Computed values

Q: What does HSE06 give for orthorhombic WMn<sub>2</sub>AlB<sub>4</sub> in No. 47 (remark: doubtful)?
A: The bulk modulus is 119 GPa.

Task: estimate the HSE06 result for tetragonal ordered Mg<sub>0.25</sub>Cd<sub>0.25</sub>Zn<sub>0.5</sub>O in No. 121.
Answer: calculated band gap 2.47 eV

Task: estimate the r2SCANh result for C18H10Cl2O2S2 in P-1 (at 0.5 GPa).
Answer: calculated smallest direct gap 1.985 eV
In the lab, C18H10Cl2O2S2 (P-1) at ambient pressure shows an optical gap of 2.08 eV (295 K, optical spectroscopy).

Task: estimate the HSE06 result for Pb2MnNSb in P4/mmm (remark: not the ground state).
Answer: density of states within about 0.2 eV of the Fermi level 0.284 states/eV per atom, spin polarisation near the Fermi level -5.98 % and largest spin moment on one atom 4.278 μB

Task: estimate the r2SCAN result for tetragonal Y<sub>2</sub>ZrO<sub>2</sub> in No. 139.
Answer: energy of formation -2.15 eV per atom

Q: What does PBEsol0 give for rhombohedral LiYTi<sub>2</sub>O<sub>6</sub> in No. 146 ([11-20] axis strained uniaxially by -0.5%)?
A: The calculated smallest direct gap is 5.589 eV.

Q: What does HSE06 give for orthorhombic ordered Sr<sub>0.5</sub>Ca<sub>0.5</sub>MgAg<sub>2</sub> in No. 25 (under biaxial strain of +2.4% in the (010) plane)?
A: The density of states within about 0.2 eV of the Fermi level is 0.406 states/eV per atom.

Q: What does r2SCAN give for trirutile-type MgTa<sub>2</sub>O<sub>6</sub> ([110] axis strained uniaxially by +1.5%)?
A: The mean electron mass is 1.64 electron masses.

Task: estimate the PBEsol result for trigonal Ni<sub>2</sub>CuIn<sub>2</sub> in No. 156.
Answer: density 8.732 g/cm³, mean distance to the nearest neighbour 2.475 Å, lattice constant a 4.226 Å, lattice constant c 5.048 Å and mean distance from the Cu site to its 11 nearest neighbours 2.732 Å

Q: What does r2SCAN+rVV10 give for WPtTe4 in P2/m (remark: doubtful: the average over energy may be far from the value at the Fermi level itself, and can even change the other way)?
A: The density of states within about 0.2 eV of the Fermi level is 0.560 states/eV per atom.

Q: What does N12 give for trigonal Co<sub>3</sub>CuInSn in No. 156?
A: The density of states within about 0.2 eV of the Fermi level is 0.593 states/eV per atom.

Task: estimate the PBEsol result for tetragonal WCo<sub>3</sub> in No. 123.
Answer: spin polarisation near the Fermi level -40.08 % and largest spin moment on one atom 1.778 μB